First-principles data

Hf2TiVO8 [P2], -2.4% uniaxial strain along [010] by PBEsol -> lattice constant a 5.513 Å, lattice parameter b 5.332 Å, unit-cell parameter c 5.724 Å, density 6.549 g/cm^3, nearest-neighbor distance averaged over all atoms 1.926 Å, shortest Hf–X distance (X in the first shell) 2.027 Å
WRu2Al [Fm-3m] by optB88-vdW -> V/N 14.4 Å3/atom
BaSbCl [Cc], +1.5% uniaxial strain along [010] by SevenNet-0+D3(BJ) (machine-learned potential) (remark: doubtful: it relaxed to a cell whose proportions differ from the given one's by over 8%) -> strain energy E_s 0.199 meV/atom, axial stress under uniaxial loading (tensile positive) 0.129 GPa
h-MgO [P63/mmc], at 12 GPa by PBEsol -> volume change -7.555 %
SbVSe4 [P-6m2] by LDA -> magnetization M 0.15 Bohr magnetons per atom
TiO2 [P42/nmc], on the lattice of HfO2 by GW (G₀W₀@LDA) -> calculated band-gap energy 2.91 eV; vs measured: unstrained TiO2 (anatase, I41/amd): band gap = 3.2 eV
ordered Ge0.5Si4.5C [Cm], -3% biaxial strain in the (010) plane by PET-OMAD-S (machine-learned potential) -> V/N 15.8 Å3/atom
LiMg6GaO8 [P4/mmm] by PBE (remark: without LO-TO splitting) -> maximum zone-center phonon frequency (no LO-TO splitting) 640 1/cm
CuIn4 [Ccce] by MACE-MPA-0 (machine-learned potential) -> Hill shear modulus 8.60 GPa, isotropic Young's modulus in the Voigt–Reuss–Hill (VRH) scheme 24.16 GPa, ν_H 0.404, polycrystalline longitudinal sound velocity 2.710 km/s, transverse wave speed c_T in a polycrystalline solid 1.087 km/s, Debye temperature derived from elastic moduli 127.3 K
trirutile CoSb2O6 by PBEsol -> V/N 11.3 Å3/atom; vs measured: volume = 11.14 Å³/atom (diffraction)
Nb3CN2 [P-6m2], -4.5% biaxial strain in the (0001) plane by PET-OMat-S (machine-learned potential) -> strain energy E_s 98.08 meV/atom, half-trace of the in-plane stress tensor (compression negative) -33.45 GPa
hexagonal close-packed Cd, +1% biaxial strain in the (0001) plane by PBE -> avg. Fermi velocity v_F 11.78 10⁵ m/s, half-trace of the in-plane stress tensor (compression negative) 0.863 GPa
WMoO6 [P4cc] by r²SCAN (remark: doubtful) -> orientationally averaged effective hole mass (harmonic average) 1.548 m_e
LuGa2AlO6 [R3] by r²SCAN -> conduction-band effective mass 0.32 m_e
RbTaO3 [Pm-3m] by PBEsol (remark: doubtful: it includes the strain energy of another functional's geometry) -> ΔE relative to Amm2 0.42 meV/atom
PbZnNCl [P3m1], +1.5% biaxial strain in the (0001) plane by rev-vdW-DF2 -> V/N 23.3 Å3/atom